Simulation summary

Rh2IrPt4Cu2 (space group Immm) / r²SCAN+rVV10 / net magnetic moment μ 0.0 μ_B/atom
Tl2MgHfSe4 (space group C2/c) / r²SCAN+rVV10 / enthalpy of formation -1.1 eV per atom
half-Heusler MgAgSb / DFT-r2SCAN / cell volume per atom 25 Å3/atom; vs expt.: MgAgSb (I-4c2): volume = 22.27 Å³/atom (diffraction)
Cr1 Se6 Sn2 Tl1 (space group P-31m) / r²SCAN+rVV10 / density ρ 5.36 g/cc / energy above the lowest-energy combination of other phases 9 meV atom⁻¹ / cohesive energy per atom 3.47 eV per atom
Ca1 Li2 Mg3 (space group P6/mmm) / DFT-r2SCAN / density ρ 1.38 g/cc / energy above the lowest-energy combination of other phases 66 meV atom⁻¹ / cohesive energy per atom 1.75 eV per atom / DOS(E_F) 0.57 per eV per atom
Ag1 B2 (space group P-6m2) / DFT-PBEsol / density ρ 6.39 g/cc / DOS(E_F) 0.38 per eV per atom
defect chalcopyrite HgGa2S4 / r²SCAN+rVV10 / enthalpy of formation -0.7 eV per atom
BaAl2Si2O8 (space group C2/c) / DFT-HSE06 / static ε_r 7; vs expt.: static permittivity = 6.5 (celsian, ceramic)
Rb2TeI2Cl4 (space group P-1) / DFT-HSE06 / calculated E_g (direct) 2.87 eV
As7 Cl2 Ga9 S2 (space group Cmc21) / vdW-DF3-opt2 / density ρ 4.45 g/cc / energy above the lowest-energy combination of other phases 25 meV atom⁻¹
B1 Be1 Hf1 Re1 (space group Amm2) / DFT-r2SCAN / enthalpy of formation -0.6 eV per atom
C2 Hf1 N4 (space group Pn-3m) / r²SCAN+rVV10 / min ω_opt(Γ) 25 cm⁻¹ / highest optical phonon frequency for q → 0 including the nonanalytic term 2298 cm⁻¹
Ge3 La2 Li2 (space group Cmcm) / r²SCAN+rVV10 / cell volume per atom 22 Å3/atom; vs expt.: volume = 21.55 Å³/atom (200 K, diffraction)
Sc4N3S (space group C2/m) / DFT-r2SCAN / cell volume per atom 13 Å3/atom
Cu1 Tc1 Ti2 (space group Fm-3m) / r²SCAN+rVV10 / net magnetic moment μ 0.0 μ_B/atom
zincblende CuCl / r²SCAN+rVV10 / cell volume per atom 19 Å3/atom; vs expt.: volume = 19.90 Å³/atom (diffraction)
AgMoO2(AsO4) (space group Pnma) / r²SCAN with independent particles and HSE06's gap, where absorption reaches 1 per μm (remark: by direct transitions alone, 0.21 eV above the indirect gap) / optical absorption edge taken at α = 1 μm⁻¹ 3.42 eV
Ba1 Li2 Si3 (space group P6/mmm) / DFT-r2SCAN / enthalpy of formation -0.2 eV per atom
Ba3 O1 Si1 (space group P63/m) / DFT-HSE06 / calculated E_g (direct) 1.14 eV / density ρ 4.90 g/cc
Cd2 Li1 Mg1 (space group Fm-3m) / DFT-r2SCAN / planar-surface α_s 17 % / negative of the ratio of the real to the imaginary part of the permittivity at 250 nm 2.34 / reflectance R at λ = 250 nm 73 % / daylight transmittance at a film thickness of 10 nm 21 % / reflectivity difference ΔR between polarisations at λ = 250 nm 0 points / ratio of the second-largest to the largest principal plasma energy 1
Cs2 Ge3 O9 Ti1 (space group P-6c2) / DFT-HSE06 / calculated bandgap 4.8 eV
Ag1 La1 Nb4 O12 (space group P2) / at 0 K, r²SCAN / max. clamped EO coefficient r_ij 38.50 pm/V / maximum clamped electro-optic figure of merit n³r 493.5 pm/V / maximum clamped n³r/ε (ε along the applied field) 7.48 pm/V
H5 Ni3 (space group R-3m) / DFT-r2SCAN / net magnetic moment μ 0.0 μ_B/atom
alpha-RuP4 (space group P21/c) / PBEsol, at 300 K with vibrations / PBEsol volume at room temperature including vibrational effects 15.29 Å3/atom; vs expt.: RuP4 (P-1): volume = 15.44 Å³/atom (diffraction)
Cu2 K1 S2 (space group Pnma) / r²SCAN+rVV10 / energy width ΔE of the transparent range above the lowest plasmon resonance 0.37 eV / energy width of the hyperbolic regime 0.00 eV / CIE 1976 a,b chroma 14 / L* value 35 / a* (+ red, − green) -13 / CIE 1976 colour parameter b* -4
Br4 Cl2 Cs1 Rb1 (space group Pmn21) / G0W0 with spin-orbit coupling / calculated bandgap 4.8 eV
Ag1 K1 Te1 (space group P4/nmm) / r²SCAN+rVV10 / min ω_opt(Γ) 22 cm⁻¹ / highest optical phonon frequency for q → 0 including the nonanalytic term 150 cm⁻¹
cubic perovskite RbMgF3 (space group Pm-3m) / r²SCAN+rVV10 / calculated bandgap 8.4 eV
O4 Sc1 Ta1 (space group I41md) / DFT-PBEsol / cell volume per atom 12 Å3/atom
Ca3 Lu1 Pd4 (space group Im-3m) / DFT-r2SCAN / net magnetic moment μ 0.0 μ_B/atom
Li1 N2 Na1 O6 (space group Pc) / r²SCAN, of the electrons alone, at long wavelengths / optical index n 1.533 / linear birefringence 0.238
C1 N2 Zn1 (space group R3m) / DFT-r2SCAN / enthalpy of formation -0.1 eV per atom